Task: estimate the PET-OMat-S (machine-learned potential) result for cubic BAs (F-43m).
Answer: volume 14 Å³ per atom
Experiment gives it a volume of 13.63 Å³/atom (diffraction).

Q: What does PBEsol+DMFT give for GaNi3 (Pm-3m)?
A: The largest lasting moment of a d shell in the paramagnet is 0.166 μB, the largest instantaneous moment of a d shell is 1.013 μB and the mass enhancement of the quasiparticles is 1.736.

Q: What does PET-OMat-S (machine-learned potential) give for Pt3GeSi2 (Cm)?
A: The formation energy is -0.4 eV per atom.

Q: What does DFT-LDA give for SnGa2Ni2 (P-3m1) (-4.5% biaxial strain in the (0001) plane)?
A: The density of states within about 0.2 eV of the Fermi level is 0.284 states/eV per atom, the energy relative to the unstrained cell is 43.21 meV/atom and the mean in-plane stress, positive in tension is -10.24 GPa.